Computed values

Compound; Symmetry; System; Theory; Remark; Atomic volume [A^3/atom]; experiment
WN; Pnma; -; PBEsol; -; 10; WN (P-6m2): volume = 10.23 Å³/atom (diffraction)
ordered Cd₀.₅Zn₀.₅SnO₂; Cmmm; -; SevenNet-0 (machine-learned potential); -; 15; -
Ir₅Ni₄; I4/mmm; -; PBEsol; -; 13; -
HfIr₅Sn₄; P4/mmm; -; PBEsol; -; 17; -
palmierite-type Ba3Nb2O8; R-3m; -; PBEsol; -; 17; volume = 17.29 Å³/atom (diffraction)
SnSe; I4/m; +0.8% biaxial strain in the (001) plane; r2SCAN; -; 35; unstrained SnSe (Fm-3m): volume = 27.27 Å³/atom (diffraction)
C₅H₅Br₅; P2₁/c; -; PET-OMAD-S+D3(BJ) (machine-learned potential); -; 15; volume = 16.50 Å³/atom (150 K, diffraction)
AgPAsN; I212121; -; r2SCAN; -; 17; -
hexagonal Ni₃Sn; -; -; PET-OMat-S (machine-learned potential); -; 13; volume = 12.89 Å³/atom (diffraction)
Ba2IrPtSe6; Fm-3m; -; BLYP; -; 29; -
MnZr₃O; Cmcm; -; r2SCAN+rVV10; -; 16; -
VMn2Sn; P4/mmm; -; SevenNet-0 (machine-learned potential); -; 14; -
AgAl₄; R3̄m; -2.4% uniaxial strain along [1-100]; PBEsol; -; 16; -
RhMn₃Ag₂; Pm; -; PET-OMat-S (machine-learned potential); doubtful; 16; -
RuRh3Al4; P4/mmm; -; LDA; -; 13; -
Ag₃PO₄; P4̄3n; +2.25% biaxial strain in the (001) plane; PBEsol; -; 13; unstrained Ag3PO4 (P-43n): volume = 13.68 Å³/atom (diffraction)
ordered Mg₀.₂Cd₀.₈S₀.₆Te₀.₄; R3m; -1.5% uniaxial strain along [0001]; PBEsol; -; 28; -
InGeTe3; R-3; -3% biaxial strain in the (0001) plane; PET-MAD-S 1.6+D3(BJ) (machine-learned potential); -; 30; -
TiTa₂Mo; P4₂/mmc; -; r2SCAN; -; 17; -
NaAc2FeO6; Fm-3m; -; r2SCAN+rVV10; not the ground state; 12; -
LaSc₂Si₄; Immm; -0.5% biaxial strain in the (001) plane; PBEsol; -; 19; -
Zn₆CAs₂; P3̄1m; at 10 GPa; PBEsol; -; 15; -
Na₂GeN₂; C2/m; -; PET-OMat-S+D3(BJ) (machine-learned potential); -; 16; -
wurtzite ZnS; -; started as wurtzite; TM; -; 19; volume = 19.81 Å³/atom (diffraction)